DFT results

Task: estimate the Stillinger-Weber (force field) result for 8H-ZnS (P63mc) (-1% biaxial strain in the (10-10) plane).
Answer: volume 20 Å³ per atom
Experiment gives unstrained ZnS (8-layer polytype, P63mc) a volume of 19.71 Å³/atom (diffraction).

Task: estimate the GW (G0W0@PBE) result for cubic strontium titanate (No. 221) (uniaxially strained by -4.5% along [111]).
Answer: calculated smallest direct gap 3.347 eV
Experiment gives unstrained SrTiO3 (cubic perovskite, Pm-3m) a smallest direct gap of 3.77 eV (single crystal, 300 K, spectroscopic ellipsometry).